formula, space group, case, method, remark, result, measured
Hf₂PdIn, P4/mmm, -, GGA-PBEsol, -, ΔHf -0.42 eV/atom, -
ordered KMgSb₀.₅P₀.₅, P2₁/m, 2 + 2 superlattice, PET-OMAD-S (machine-learned potential), -, V/N 27.8 A^3/atom, -
ordered HgSn₀.₅Ge₀.₅As₂, I4̄2m, -, HSE06, -, theoretical band gap Eg 0.00 eV, -
Au3In, Pmmn, +0.75% biaxial strain in the (001) plane, GGA-PBEsol, -, density of states within about 0.2 eV of the Fermi energy 0.316 states/eV per atom; average of the two in-plane principal stresses (tension taken as positive) 1.058 GPa, -
tungsten dioxide, C2/c, -, rVV10, -, V/N 11.5 A^3/atom, WO2 (P21/c): volume = 11.09 Å³/atom (diffraction)
In₂Ga₅P₇, R3m, -, TM, doubtful: it includes the strain energy of another functional's geometry, ΔHf -0.28 eV/atom, -
In₃Ga₂B₂P₇, R3m, -, PET-OMat-S (machine-learned potential), -, B0 74 GPa, -
SrAg₅Ga, I4̄m2, -, r²SCAN, -, crystallographic density Dx 8.285 g/cm^3; nearest-neighbor distance averaged over all atoms 2.807 Å; a 7.196 Å; c-axis lattice parameter 5.393 Å; average of the 10 shortest interatomic distances from the Ga site 2.888 Å, -